Simulation summary

Task: estimate the r2SCAN+D4 result for HfS3 (#11).
Answer: magnetic moment per atom 0.0 Bohr magnetons per atom

Task: estimate the RPBE result for the (121) surface of CaFe2B6 (Immm).
Answer: adsorption energy of OH calculated with the RPBE functional -0.90 eV, adsorption energy of OOH calculated with the RPBE functional 2.60 eV and RPBE adsorption energy difference (OH minus OOH) -3.507 eV

Q: What does r2SCAN give for MgCd2Zn2S5 (#119)?
A: The magnetic moment per atom is 0.0 Bohr magnetons per atom.

Task: estimate the r2SCAN result for the (211) surface of Sm2Mn2O7 (Fd-3m).
Answer: adsorption energy of atomic hydrogen on a surface anion -2.51 eV

Q: What does revTPSS give for CaNiGe (#129)?
A: The magnetic moment per atom is 0.0 Bohr magnetons per atom.

Task: estimate the RPBE result for the Sr3Al2Si2(001) surface (#71) (remark: on (001), next to Si and Sr).
Answer: RPBE energy barrier for dissociative chemisorption of H2(g) 0.39 eV, transition-state energy ETS for dissociative adsorption of H2 with the RPBE functional 0.39 eV and dissociative chemisorption energy of H2 with fragments on neighbouring sites at the RPBE level 0.03 eV

Task: estimate the r2SCAN+rVV10 result for HgIn6Te4 (#2).
Answer: average volume per atom 30 Å³ per atom

Q: What does r2SCAN+rVV10 give for Ba2Cd3Bi4 (Cmce)?
A: The average volume per atom is 32 Å³ per atom.

Q: What does r2SCAN+rVV10 give for Th2AgZnSi2 (P-6m2)?
A: The density ρ is 8.89 g/cm3, the E_hull (compound itself excluded from the hull) is 14 meV/atom, the cohesive energy (E_coh) is 5.09 eV/atom and the DOS at the Fermi level is 0.43 per eV per atom.

Task: estimate the HSEsol result for Sc2SiSe (#141).
Answer: average volume per atom 20 Å³ per atom

Q: What does r2SCAN+rVV10 give for the Zr3S(001) surface (#86)?
A: The surface energy per unit area is 1.9 J/m2.

Q: What does G₀W₀@r2SCAN give for AlSb (start: r²SCAN)?
A: The lowest direct QP gap from one-shot GW starting from r2SCAN is 2.51 eV and the offset of the smallest direct gap above the band gap in G0W0 starting from r2SCAN is 0.52 eV.
Measurements on AlSb (F-43m) find a smallest direct gap of 2.22 eV (single crystal, 300 K, p-type, electroreflectance).

Q: What does r2SCAN give for the Fe5Ir(021) surface (#65)?
A: The WF is 4.0 eV.

Q: What does r2SCAN give for interstitial P in Ti4GeN2 (Cmcm) (remark: with one N atom pushed out of its site, with the framework broken)?
A: The binding energy of a single interstitial P atom is -2.29 eV.

Task: estimate the the study of adsorption in HSE06 (starting from r2SCAN's structures) result for the TiWP2(001) surface (#44).
Answer: hybrid-DFT (HSE06) adsorption energy for *H -1.21 eV

Q: What does PBEsol give for ZrCoP (Pnma)?
A: The bulk elastic modulus is 214 GPa.

Q: What does r2SCAN give for Nb4Fe2N (#227)?
A: The density ρ is 8.28 g/cm3, the E_hull (compound itself excluded from the hull) is -6 meV/atom, the cohesive energy (E_coh) is 6.17 eV/atom and the DOS at the Fermi level is 0.63 per eV per atom.

Task: estimate the r2SCAN result for Y3Pt4Si4 (#71).
Answer: magnetic moment per atom 0.0 Bohr magnetons per atom

Task: estimate the r2SCAN result for TlAgS (Pnma).
Answer: magnetic moment per atom 0.0 Bohr magnetons per atom

Task: estimate the HSE06 result for PtIn8(PF6)7F6 (#1).
Answer: calculated energy band gap 2.0 eV

Q: What does G0W0 with spin-orbit coupling give for K2Zn3Se4 (#72)?
A: The calculated energy band gap is 3.5 eV.
As measured, K2Zn3Se4 (P2/c) has a band gap of 3.0 eV (powder, diffuse reflectance).

Q: What does r2SCAN+U give for Li5Mn9TiO20 (#2)?
A: The average volume per atom is 10 Å³ per atom.

Q: What does r2SCAN+rVV10 give for ordered In0.875Al0.125P (#216)?
A: The shear modulus is 35 GPa and the Young's modulus E is 92 GPa.

Q: What does r2SCAN+rVV10 give for the sulvanite-type Cu3VTe4(100) surface?
A: The IP is 4.4 eV.

Task: estimate the r2SCAN result for SrAl2O4 (#5).
Answer: ion-clamped dielectric constant 2.75, frequency of the lowest-lying optic mode at the zone centre 73 cm-1 and maximum phonon frequency ω_max at Γ (with NAC) 946 cm-1

Task: estimate the r2SCAN result for TiTa3N4 (Pm-3m).
Answer: shear modulus 153 GPa and Young's modulus E 399 GPa

Task: estimate the r2SCAN+U result for Na3MoO4 (#31) (remark: the magnetic order is undecided).
Answer: magnetic moment per atom 0.1 Bohr magnetons per atom

Q: What does r2SCAN+rVV10 give for La3N2 (#12)?
A: The formation energy from the elements is -1.3 eV/atom.

Task: estimate the r2SCAN result for rock-salt NbC (Fm-3m) (remark: metallic, and in good metals electrons carry most of the heat).
Answer: electronic thermal conductivity from the Wiedemann–Franz law at room temperature 31.00 W m⁻¹ K⁻¹, average sound velocity vm 5.80 km s⁻¹, highest acoustic velocity v_max over all propagation directions 9.36 km s⁻¹, minimum acoustic velocity v_min over all propagation directions 4.85 km s⁻¹, polycrystalline specific acoustic impedance ρv_L 68.1 MRayl and minimum lattice thermal conductivity at room temperature (Cahill model) 1.52 W m⁻¹ K⁻¹

Task: estimate the r2SCAN+rVV10 result for AlPO4 (#4).
Answer: formation energy from the elements -2.9 eV/atom
In the lab, AlPO4 (hexagonal, P3121) shows a formation enthalpy of -2.995 eV/atom (298.15 K).

Task: estimate the r2SCAN result for Ba3Au3Zn (#12).
Answer: formation energy from the elements -0.7 eV/atom

Q: What does r2SCAN+U give for Y16Mo15O48Te (#2)?
A: The average sound velocity vm is 3.62 km s⁻¹, the highest acoustic velocity v_max over all propagation directions is 7.33 km s⁻¹, the minimum acoustic velocity v_min over all propagation directions is 2.98 km s⁻¹, the polycrystalline specific acoustic impedance ρv_L is 40.4 MRayl and the minimum lattice thermal conductivity at room temperature (Cahill model) is 1.12 W m⁻¹ K⁻¹.